formula & symmetry & case & method & result & lab value \\
\hline
Li$_4$NBr & No. 166 & - & r²SCAN+rVV10 & mean atomic volume 13 Å^3/atom & - \\
Cu$_3$KTe$_2$ & No. 12 & - & r²SCAN+rVV10 & mass per unit volume 5.86 g cm⁻³; energy relative to competing phases 25 meV/atom; atomisation energy per atom 3.44 eV per atom & - \\
AuCsSe$_2$ & No. 127 & - & DFT-HSE06 & mean atomic volume 34 Å^3/atom & - \\
LiSmSe2 & I41/amd & - & DFT-r2SCAN & heat of formation -1.9 eV per atom & - \\
KMnFeF7 & Imma & - & r²SCAN+U & max. atomic moment 4.09 μB; magnetisation μ$_{0M}$ 0.08 T; energy of the lowest non-ferromagnetic order relative to the ferromagnetic state -57.8 meV per magnetic atom & - \\
RhCuF$_6$ & No. 148 & - & DFT-HSE06 & mean atomic volume 12 Å^3/atom & - \\
PON & No. 5 & - & r²SCAN+rVV10 & mass per unit volume 2.24 g cm⁻³; atomisation energy per atom 5.01 eV per atom & - \\
CuYS$_2$ & No. 14 & - & DFT-PBE & mean atomic volume 19 Å^3/atom & CuYS2 (Pnma): volume 21.06 Å³/atom (diffraction) \\
CrO & No. 63 & start: HSE06 & spin-polarised G₀W₀@HSE06 (with PBE+U's spin-orbit coupling added) & G0W0(HSE06) quasiparticle gap including SOC 3.53 eV; splitting between majority- and minority-spin CBMs (HSE06-based G0W0, SOC included) 0.00 eV; HSE06+G0W0+SOC energy of the lowest empty d level relative to the conduction band minimum 0.42 eV & - \\
TiLiKS$_3$ & No. 15 & - & the RPA on the volume (on PBEsol's orbitals) & volume in the random-phase approximation 21.83 Å^3/atom & - \\
SnSr$_2$Te$_3$ & No. 44 & - & DFT-HSE06 & theoretical smallest valence-to-conduction band separation at the same k-point 1.22 eV & - \\
HgNi$_2$Sc$_2$ & No. 65 & - & DFT-r2SCAN & rigidity modulus 36 GPa; E 96 GPa & - \\
Be$_2$LiPCl$_2$ & No. 164 & - & r²SCAN+rVV10 & magnetic moment 0.0 Bohr magnetons per atom & - \\
WAlGdO$_6$ & No. 33 & - & r²SCAN+U & mass per unit volume 7.64 g cm⁻³; energy relative to competing phases -17 meV/atom & - \\
NbCu$_2$TlS$_4$ & No. 57 & - & DFT-HSE06 & theoretical E$_{gap}$ 2.4 eV & - \\
AlMnAu$_2$ & No. 225 & - & DFT-r2SCAN & mass per unit volume 12.26 g cm⁻³; energy relative to competing phases 11 meV/atom; atomisation energy per atom 3.79 eV per atom; density of states at the Fermi level 0.36 per eV per atom & - \\
FeO$_2$ & No. 146 & - & DFT-r2SCAN & max. atomic moment 3.63 μB; magnetisation μ$_{0M}$ 0.00 T; energy of the lowest non-ferromagnetic order relative to the ferromagnetic state -108 meV per magnetic atom & - \\
BiCuHgOSe2 & P21/m & - & r²SCAN+rVV10 & heat of formation -0.5 eV per atom & - \\
inverse perovskite InSc$_3$N & - & - & DFT-r2SCAN & magnetic moment 0.0 Bohr magnetons per atom & - \\
Mn$_2$SrP$_2$ & No. 164 & - & r²SCAN+rVV10 & max. atomic moment 3.85 μB; magnetisation μ$_{0M}$ 0.00 T; energy of the lowest non-ferromagnetic order relative to the ferromagnetic state -388 meV per magnetic atom & - \\
LaOI & No. 129 & - & DFT-r2SCAN & mass per unit volume 5.65 g cm⁻³; atomisation energy per atom 5.75 eV per atom & - \\
ZnNiFe$_3$B$_4$ & No. 44 & - & DFT-r2SCAN & heat of formation -0.2 eV per atom & - \\
KLiTe & P4/nmm & - & r²SCAN+rVV10 & magnetic moment 0.0 Bohr magnetons per atom & - \\
HfRhP & Pnma & - & DFT-r2SCAN & mass per unit volume 11.57 g cm⁻³; energy relative to competing phases -164 meV/atom; atomisation energy per atom 6.38 eV per atom; density of states at the Fermi level 0.07 per eV per atom & - \\